We ran PBE on MoSeTe (space group P-6m2) (remark: doubtful) and found that its electron effective mass is 0.73 m0.

When Al1 In5 P6 (space group Cm, No. 8) is calculated with MACE-MPA-0 (machine-learned potential), the lowest zone-center optical phonon frequency (negative if imaginary) is 60.14 cm-1.

When Al3 N4 Sc1 (space group Cm, No. 8) is calculated with r2SCAN, the orientationally averaged effective hole mass (harmonic average) is 2.739 m0.

When anti-CdI2-type tantalum hemicarbide (under 20 GPa pressure) is calculated with LDA, the density of states N(E) averaged over approximately E$_{F}$ ± 0.2 eV is 0.240 states/eV per atom.

When Mn1 O6 Re1 Sr2 (space group Fm$\bar{3}$m, No. 225) is calculated with MACE-MPA-0 (machine-learned potential), the average volume per atom is 13.5 Å^3/atom.

When a 2D slab of Ge1 S1 Se1 is calculated with PBE (remark: doubtful), the ionization potential is 5.67 eV.

When Ga1 In1 N4 Sc2 (space group R3m, No. 160) (+1.5% (0001) biaxial strain) is calculated with PBE, the average volume per atom is 14.6 Å^3/atom.

We ran PET-OMat-S (machine-learned potential) on PbHfO$_{3}$ (lead hafnate) (space group P4mm, No. 99) (uniaxial strain ε = +1.6% along [001]) and found that its average volume per atom is 14.6 Å^3/atom. As measured, unstrained PbHfO3 (Pbam) has a volume of 13.97 Å³/atom (diffraction).

We ran PBEsol on delta-TiH2 (space group Fm-3m) (+2.4% uniaxial strain along [111], other dimensions held) and found that its calculated electronic band gap is 0.00 eV. Experimentally, unstrained TiH2 (Fm-3m) has a band gap of 0 eV (metallic, no gap).

When B1 Ca3 Fe1 Si2 (space group C2/m, No. 12) is calculated with PBE, the magnetic moment is 0.00 μB/atom.

When anti-NiAs-type niobium nitride (uniaxial strain ε = +1.6% along [1$\bar{1}$00]) is calculated with LAK, the density of states N(E) averaged over approximately E$_{F}$ ± 0.2 eV is 0.276 states/eV per atom and the average band velocity magnitude at E$_{F}$ is 4.335 10⁵ m/s.

When NiGa2O4 (space group I4/mmm) is calculated with r2SCAN+rVV10, the density of states N(E) averaged over approximately E$_{F}$ ± 0.2 eV is 0.130 states/eV per atom, the spin polarization near the Fermi level is 63.28 % and the largest atomic spin magnetic moment is 1.408 μ_B.

We ran r2SCAN on La1 N1 O2 Ti1 (space group Pmma, No. 51) (under 5 GPa pressure) and found that its electron effective mass is 0.49 m0.

We ran r2SCAN+rVV10 on beta-quartz germanium dioxide and found that its electron effective mass is 0.40 m0.

When alpha-bismuth ferrite (under uniaxial strain of -3% in the [1$\bar{1}$00] direction, other dimensions fixed) is calculated with PBEsol, the largest atomic spin magnetic moment is 3.558 μ_B and the axial stress under uniaxial loading (tensile positive) is -7.253 GPa. Experiment gives unstrained BiFeO3 (perovskite, R3c) an ordered moment of 3.7 μB (for Fe, neutron diffraction).

We ran LDA on Pb1 S4 Zn3 (space group P3m1, No. 156) (remark: without LO-TO splitting) and found that its highest Γ-point phonon frequency is 345 cm-1.

When ScInAl2N4 (space group I-4) (+2.4% uniaxial strain along [001], other dimensions held) is calculated with HSE06, the calculated min. direct gap is 3.840 eV.

When Pb2SeTe (space group Pmc21) (+3% biaxial strain in the (100) plane) is calculated with LDA, the calculated min. direct gap is 0.636 eV. In the lab, unstrained PbSe0.5Te0.5 (alloy, Fm-3m) shows a band gap of 0.3 eV (300 K, optical gap).

When Cd1 Li2 Si1 Te4 (space group I$\bar{4}$, No. 82) (+2.25% [100]/[001] shear strain) is calculated with PBE, the mean distance to the closest neighbouring atom is 2.643 Å, the shortest bond length from Te to its first coordination sphere is 2.540 Å and the longest Te–neighbour distance in the first coordination sphere is 2.861 Å.

When Rh (rhodium) (space group Fm$\bar{3}$m, No. 225) is calculated with CHGNet 0.3.0 (machine-learned potential), the B$_{0}$ is 226 GPa. Measurements on Rh (Fm-3m) find a bulk modulus of 271 GPa (fcc).

We ran SevenNet-l3i5 (machine-learned potential) on Cd2 Se1 Te1 (space group P3m1, No. 156) (+1.5% (0001) biaxial strain) and found that its total energy per atom referenced to zero strain is 3.025 meV per atom and its mean in-plane stress σ$_{∥}$ (positive = tensile) is 0.960 GPa.

When SrGaGeH (space group P3m1) (+2% biaxial strain in the (10-10) plane) is calculated with PBE+rVV10L, the calculated electronic band gap is 0.15 eV.

We ran LDA on Co1 Mn1 (space group Amm2, No. 38) and found that its density of states N(E) averaged over approximately E$_{F}$ ± 0.4 eV is 1.267 states/eV per atom and its largest atomic spin magnetic moment is 0.001 μ_B.

We ran HSE06@PBE on La1 Na1 O6 Zr2 (space group Imm2, No. 44) (+1.2% (001) biaxial strain) and found that its calculated electronic band gap is 5.68 eV.